DFT results

Q: What does r2SCAN give for W2NiCoP4 [P-3m1, no. 164] (at a pressure of 3 GPa)?
A: The volume is 13.1 Å³ per atom.

Task: estimate the HSE12s+SOC result for TaScN2O [P4mm, no. 99] (at a pressure of 10 GPa).
Answer: volume 12.5 Å³ per atom

Q: What does PBEsol give for Pt4RhSc5 [P4/mmm, no. 123]?
A: The volume is 17.1 Å³ per atom.

Q: What does GFN1-xTB (tight binding) give for Cu7Ag [P-6m2, no. 187]?
A: The volume is 16.0 Å³ per atom.

Q: What does LDA give for Ga2Cu2AgAu2 [C2/m, no. 12]?
A: The volume is 14.4 Å³ per atom.

Task: estimate the PET-OMat-S (machine-learned potential) result for Au3TeSe3Br [R3m, no. 160].
Answer: volume 30.4 Å³ per atom

Q: What does PET-OMat-S (machine-learned potential) give for MnCo3Fe2Ni2 [P-4m2] (remark: not the ground state)?
A: The volume is 11.3 Å³ per atom.

Task: estimate the PET-OMat-S (machine-learned potential) result for Ga6Ba5 [P-6m2, no. 187].
Answer: volume 31.6 Å³ per atom

Q: What does PET-OMat-S (machine-learned potential) give for InCu2Ta [P4/mmm, no. 123]?
A: The volume is 15.9 Å³ per atom.

Q: What does PBEsol give for ordered Ga1.5Al1.5P2N [P3m1, no. 156] ((11-20)-plane biaxial strain: -2.4%)?
A: The volume is 16.3 Å³ per atom.

As measured, unstrained GaNi2Ti (Fm-3m) has a volume of 12.71 Å³/atom (diffraction).
Q: What does PBEsol give for GaNi2Ti [P4/mmm, no. 123] ((001)-plane biaxial strain: +0.8%)?
A: The volume is 12.7 Å³ per atom.

Q: What does SOGGA give for NbTi3C2N2 [R-3m, no. 166]?
A: The volume is 9.8 Å³ per atom.